Calculated properties

TaNi (No. 63)
functional: PET-OMat-S (machine-learned potential)
remark: without LO-TO splitting
ω_max(Γ): 271 cm-1

CsRb2LiF4 (Imm2)
functional: PET-MAD-S 1.6 (machine-learned potential)
remark: without LO-TO splitting
ω_max(Γ): 374 cm-1

LiAlI4 (No. 82)
functional: PET-MAD-S 1.6 (machine-learned potential)
remark: without LO-TO splitting
ω_max(Γ): 333 cm-1

In2AlP2As (I-4m2), +0.8% biaxial strain in the (001) plane
functional: GFN1-xTB (tight binding)
remark: without LO-TO splitting
ω_max(Γ): 359 cm-1

Cd3Zn2S4Se (R3m)
functional: PBEsol
remark: without LO-TO splitting
ω_max(Γ): 330 cm-1

ordered PbS0.4Se0.4Te0.2 (No. 160)
functional: MACE-MPA-0 (machine-learned potential)
remark: without LO-TO splitting
ω_max(Γ): 233 cm-1

SrAu2AgAl2 (No. 164)
functional: SevenNet-l3i5 (machine-learned potential)
remark: without LO-TO splitting
ω_max(Γ): 218 cm-1

CaPtSiGe2 (No. 107)
functional: LDA
remark: without LO-TO splitting
ω_max(Γ): 393 cm-1

PbCdSn2Se4 (C2/m), +3% biaxial strain in the (010) plane, other dimensions held
functional: r2SCAN
remark: without LO-TO splitting
ω_max(Γ): 153 cm-1

corundum-type In2O3 (R-3c), +1.5% biaxial strain in the (11-20) plane, other dimensions held
functional: r2SCAN
remark: without LO-TO splitting
ω_max(Γ): 583 cm-1
measured: unstrained In2O3 (R-3c): highest zone-centre phonon = 590.3 cm⁻¹ (powder, room-temperature Raman scattering)

PtPbAsO6 (No. 149)
functional: r2SCAN
remark: without LO-TO splitting
ω_max(Γ): 660 cm-1

Bi2O3 (R-3c)
functional: r2SCAN+D4
remark: without LO-TO splitting
ω_max(Γ): 536 cm-1

AgCu (No. 221)
functional: optB88-vdW
remark: without LO-TO splitting
ω_max(Γ): 195 cm-1

Ti10CdIn (No. 12), [100] axis strained uniaxially by -1%
functional: PET-OMAD-S (machine-learned potential)
remark: doubtful: it relaxed to a cell whose proportions differ from the given one's by over 8%; without LO-TO splitting
ω_max(Γ): 260 cm-1

BaCa2PBi (No. 99)
functional: r2SCAN
remark: without LO-TO splitting
ω_max(Γ): 316 cm-1

SbTeO (I4/mmm)
functional: r2SCAN
remark: without LO-TO splitting
ω_max(Γ): 338 cm-1

H3SBr (No. 160), [1-100] axis strained uniaxially by +3%
functional: r2SCAN+D3(BJ)
remark: without LO-TO splitting
ω_max(Γ): 2172 cm-1

Sc6AlN7 (No. 71)
functional: HISS
remark: without LO-TO splitting
ω_max(Γ): 766 cm-1

ordered Ba0.5Ca0.5ZnCd (No. 164)
functional: HSE06
remark: without LO-TO splitting
ω_max(Γ): 171 cm-1

Ag2ZnSiS2Te2 (No. 42)
functional: PET-OMAD-S (machine-learned potential)
remark: without LO-TO splitting
ω_max(Γ): 426 cm-1

Ti5VC3 (No. 157)
functional: PBEsol
remark: without LO-TO splitting
ω_max(Γ): 670 cm-1

Cu2AgAu (P2/m), on the lattice of Pd2AgAu
functional: HSE06
remark: without LO-TO splitting
ω_max(Γ): 171 cm-1

SiC (No. 156), +3% uniaxial deformation along [11-20], cell otherwise fixed
functional: HSE06
remark: without LO-TO splitting
ω_max(Γ): 940 cm-1
measured: unstrained SiC (3C (zinc blende), F-43m): highest zone-centre phonon = 797.5 cm⁻¹ (292 K, FTIR reflectance)

ScZrV2P2 (I4mm)
functional: r2SCAN
remark: without LO-TO splitting
ω_max(Γ): 374 cm-1

AlB4As5 (R3m)
functional: PET-MAD-S 1.6 (machine-learned potential)
remark: without LO-TO splitting
ω_max(Γ): 673 cm-1

ZnSiO3 ilmenite
functional: PBEsol
remark: without LO-TO splitting
ω_max(Γ): 767 cm-1

ordered In0.125Ga0.875Se0.75S0.25 (No. 156)
functional: PET-OMAD-S+D3(BJ) (machine-learned potential)
remark: without LO-TO splitting
ω_max(Γ): 327 cm-1

ZrV3 (No. 225), lattice parameters set to TiV3 values
functional: r2SCAN
remark: without LO-TO splitting
ω_max(Γ): 277 cm-1

ordered Ba0.5Sr0.5AgP (No. 164), (0001) biaxial strain, ε = -2.4%
functional: r2SCAN
remark: without LO-TO splitting
ω_max(Γ): 261 cm-1

SbS2 (No. 5), lattice parameters set to AsS2 values
functional: PET-OMat-S+D3(BJ) (machine-learned potential)
remark: doubtful; without LO-TO splitting
ω_max(Γ): 488 cm-1

LaAgMgCd4 (P4/mmm)
functional: SOGGA
remark: without LO-TO splitting
ω_max(Γ): 200 cm-1

Y2CrN (No. 166), (0001) biaxial strain, ε = -1.5%
functional: PBEsol
remark: without LO-TO splitting
ω_max(Γ): 388 cm-1